First-principles data

At the PBE level, MoReTe₄ [P6̄m2] (P = 4 GPa) shows a density of states within about 0.2 eV of the Fermi energy of 0.638 states/eV per atom.
At the PET-OMAD-S (machine-learned potential) level, ordered Zr₀.₅Ti₀.₅Si [Pmmm] shows a cell volume per atom of 15.8 A^3/atom.
According to RPBE, Y₂Al₃BN₆ [P3m1] has a harmonic mean of the directional hole effective masses of 0.942 mₑ.
At the r²SCAN level, thorium germanate (ThGeO₄) [I4₁/amd] (-3% [100] uniaxial strain, lateral dimensions fixed) shows a static k value of 13.0.
At the SevenNet-0 (machine-learned potential) level, ordered ScTa₀.₅Nb₀.₅O₄ [P2] (uniaxially strained by -1.5% along [001]) shows a cell volume per atom of 12.0 A^3/atom.
Experiment gives SiC (P63mc) a band gap of 3.0 eV (6H, 298 K). According to revTPSS, 6H-silicon carbide [P6₃mc] (relaxed from P63mc polymorph 2) has a calculated band-gap energy of 1.89 eV.
At the r²SCAN level, KTlCr2F6 [Fm-3m] (+3% biaxial strain in the (001) plane) shows a largest atomic spin magnetic moment of 3.578 μB.
At the PBE level, RuPtNi₂Al₈ [C2] shows a cell volume per atom of 15.3 A^3/atom.
According to PET-OMAD-S (machine-learned potential), LiCu2 [P-3m1] has a lowest zone-centre optic mode frequency (negative when imaginary) of 85.95 cm⁻¹.
According to PBE, Ge₂O₃ [P2₁/c] has an average electron effective mass of 0.93 mₑ.
According to PBE, chalcopyrite magnesium silicon arsenide [I4̄2d] has a harmonic mean of the directional hole effective masses of 0.214 mₑ.
According to GFN1-xTB (tight binding), In5P2As2Sb [R3m] (remark: without LO-TO splitting) has a highest Γ-point phonon frequency of 336 cm⁻¹.
In the lab, S (Fddd) shows a volume of 25.76 Å³/atom (298 K, diffraction). At the PBEsol level, sulphur (S) [Pm3̄m] shows a cell volume per atom of 16.4 A^3/atom.
At the PBEsol level, SiGe₂N₄ [P2₁/m] (biaxially strained by +3% in the (010) plane) shows an average electron effective mass of 0.31 mₑ.
At the PBE0 level, VBrCl [Cm] (P = 2 GPa) shows a calculated band-gap energy of 4.70 eV.
According to PBEsol, ordered Hf₀.₅Zr₀.₅NbO₄ [Pmm2] has a cell volume per atom of 10.6 A^3/atom.